Q: What does DFT (r2SCAN) give for tetragonal Fe₂CoNi (space group P4/mmm)?
A: The magnetization M is 2.17 μ_B/atom.

Q: What does DFT (r2SCAN) give for the (311) facet of cubic SrAcGaTiO₆ (space group F-43m)?
A: The E_surf is 1.36 J/m².

Task: estimate the DFT (r2SCAN) result for cubic Mn₃Si (space group Pm-3m).
Answer: largest site-resolved magnetic moment 3.36 Bohr magnetons, net magnetization 0.37 T, absolute spin polarisation at the Fermi level 4 % and FM stabilisation energy against the most favourable competing order -119 meV per magnetic atom
Experimentally, Mn3Si (Fm-3m) has an ordered moment of 1.72 μB (single crystal, for Mn, single-crystal neutron diffraction).

Q: What does DFT (r2SCAN) give for the (11-20) facet of hexagonal IrO₃ (space group P6₃22)?
A: The vacuum work function is 6.92 eV.

Q: What does DFT (r2SCAN) give for monoclinic AuTaO₃ (space group C2/m)?
A: The volume per atom is 14.9 A^3/atom.

Task: estimate the r2SCAN with spin-orbit coupling result for Ag2MgTe2 (space group Fdd2).
Answer: electronic band gap Eg at the r²SCAN+SOC level 1.03 eV

Q: What does DFT (r2SCAN) give for hexagonal InNbS₂ (space group P-6m2)?
A: The lowest principal value of ρe-ph at 300 K from the r2SCAN functional is 66.87 μΩ-cm, the r2SCAN electrical resistivity anisotropy ratio (max/min) is 1.09, the electrical resistivity due to phonon scattering at 77 K, calculated with Ziman's formula and the r2SCAN functional is 13.96 μΩ-cm, the temperature coefficient of the phonon-limited resistivity at 300 K in r2SCAN is 0.358 % per K, the τ_Drude (300 K, r2SCAN) is 7.0 fs and the Drude plasma frequency calculated with r2SCAN is 3.14 eV.

Task: estimate the Boltzmann equation in r2SCAN+U result for orthorhombic Fe₂Cr₃O₁₂ (space group Pbcn).
Answer: κC/(κP + κC) at T = 300 K (r2SCAN+U phonon BTE) 15.00 % and mean relative phonon linewidth at 300 K (BTE, r2SCAN+U) 2.00 %